Simulation summary

| crystal | symmetry | case | method | result | observed |
|---|---|---|---|---|---|
| MnFeO3 | Cc | - | r2SCAN+U | density 5.17 g/cm³ | MnFeO3 (bixbyite, Ia-3): density 5.032 g/cm³ (X-ray) |
| Cl4CrSr | I4/mcm | - | r2SCAN+rVV10 | volume 25.3 Å³/atom | - |
| InNi4Tm | F-43m | - | PBE | bulk modulus 138 GPa | - |
| NdCo2Ge2 | I4/mmm | - | PBE | volume 16.7 Å³/atom | - |
| As4FeK2Mn3 | P42/mcm | - | r²SCAN | density 4.35 g/cm³; energy above competing phases 1 meV/atom; cohesive energy 3.32 eV/atom; states at Fermi level 0.45 per eV per atom | - |
| AlSc3 | P63/mmc | - | r²SCAN | shear modulus 45 GPa; Young's modulus 111 GPa | - |
| Ir2Li5P | P4/mmm | no spin | r²SCAN | formation energy -0.28 eV/atom | - |
| WO2 (tungsten(IV) oxide) | R3m | - | PBE | formation energy -1.92 eV/atom | WO2 (P21/c): formation enthalpy -589.9 kJ/mol |
| BaTiF6 | R-3m | - | r2SCAN+U | density 4.33 g/cm³; energy above competing phases -95 meV/atom | - |
| AgB2Li3 | P3m1 | - | r²SCAN | net magnetic moment 0.00 μB/atom | - |
| Li3O4U | I4/mmm | - | PBE | net magnetic moment 0.00 μB/atom | - |
| F3FrMn | P63/mmc | element: Mn | r2SCAN+U+V | mean U by linear response in r2SCAN 4.15 eV; mean V to the ligands by linear response in r2SCAN 0.83 eV | - |
| BeHf4N5 | R3m | - | r²SCAN | density 11.82 g/cm³; cohesive energy 7.03 eV/atom; states at Fermi level 0.134 per eV per atom | - |
| SiHF3 (trifluorosilane) | P21/c | - | HSE06 | calculated least direct gap 10.08 eV | - |
| Fe4La3O12Sr | Pm | - | r2SCAN+U | formation energy -2.69 eV/atom | - |
| Os4W | P21/m | - | r²SCAN | volume 14.4 Å³/atom | - |
| GdAuS2 | C2/m | - | r²SCAN | density 6.37 g/cm³; energy above competing phases 60 meV/atom; cohesive energy 4.79 eV/atom | - |
| PtZr | Fd-3m | - | the learned potential PET-MAD, at its own relaxed structure and not DFT's | volume in a learned potential, at its own relaxed structure 19.20 Å³ per atom; formation energy in a learned potential, at its own relaxed structures -0.917 eV per atom; energy above rivals in a learned potential, at its own relaxed structures 294 meV per atom | PtZr (Cmcm): formation enthalpy -190 kJ/mol; PtZr (Pm-3m): volume 18.13 Å³/atom (diffraction) |
| Al2CuNi3 | P-3m1 | - | PBE | formation energy -0.47 eV/atom | - |
| RhSnTh | Pnma | - | r²SCAN | volume 22.8 Å³/atom | - |
| BrHg4O3 | P-1 | - | r2SCAN+rVV10 | density 9.71 g/cm³; energy above competing phases 19 meV/atom; cohesive energy 2.07 eV/atom | - |
| Hf3Nb2Os4Pd | P4/mmm | - | r²SCAN | density 15.66 g/cm³; energy above competing phases 115 meV/atom; cohesive energy 7.37 eV/atom; states at Fermi level 0.49 per eV per atom | - |
| AgFr2S4Ta | Fddd | - | r2SCAN+rVV10 | formation energy -1.22 eV/atom | - |
| Rb2FeVO5 | P21 | - | HSE06 | volume 19.9 Å³/atom | - |
| F6ITl | R-3m | - | r²SCAN | electronic permittivity by r2SCAN 2.76 | - |
| MnNbO3 | P-1 | - | r2SCAN+U | calculated band gap 0.82 eV | - |
| Bi2BrLuO4 | P4/mmm | - | HSE06 | calculated band gap 2.32 eV | - |
| Al2CrS4 | I222 | - | r²SCAN | volume 21.5 Å³/atom | - |
| CaNO4Y | Cm | - | HSE06 | volume 13.9 Å³/atom | - |
| Be3O4Sr | P-62c | - | PBEsol | volume 10.1 Å³/atom | volume 10.21 Å³/atom (diffraction) |
| CuI (copper monoiodide) | C2/m | - | vdW-DF-cx | volume 26.6 Å³/atom | CuI (F-43m): volume 27.74 Å³/atom (diffraction) |
| BLiRh | Fddd | - | r²SCAN | net magnetic moment 0.00 μB/atom | - |